How well do first-principles methods describe C10H16Cl4N6Pd (P-1)?

### Volume
| source | value | notes |
|---|---|---|
| r²SCAN+rVV10 | 10.61 Å³/atom | calculated |
| measured | 11.10 Å³/atom | 110 K, diffraction |